{"formula": "titanium ditelluride", "sg": "#166", "case": "2D form, 2-layer", "experiment": "TiTe2 (1T-CdI2 type, P-3m1): work function = 5.5 eV ((001) face, very-low-energy electron diffraction)", "xc": "mBEEF", "work function [eV]": 5.13}
{"formula": "MgLaPd2Al", "sg": "#129", "case": "(100) face, film 10.7 angstroms in thickness", "xc": "r2SCAN", "density of states within about 0.2 eV of the Fermi level [states/eV per atom]": 0.579}
{"formula": "Ca2AuAg", "sg": "#225", "case": "lead replacing gold (Pb_Au), substituted fraction x = 1/8", "xc": "rMS-RPBEl", "remark": "doubtful: it includes the strain energy of another functional's geometry", "substitution energy [eV]": 0.23}
{"formula": "copper(I) hexafluoroantimonate", "sg": "#225", "case": "tin replacing antimony (Sn_Sb), substituted fraction x = 1/4", "xc": "EV93", "density of states within about 0.4 eV of the Fermi level [states/eV per atom]": 0.274, "spin polarisation near the Fermi level [%]": -59.48, "net spin moment of the cell [μB]": 1.028, "largest spin moment on one atom [μB]": 0.319}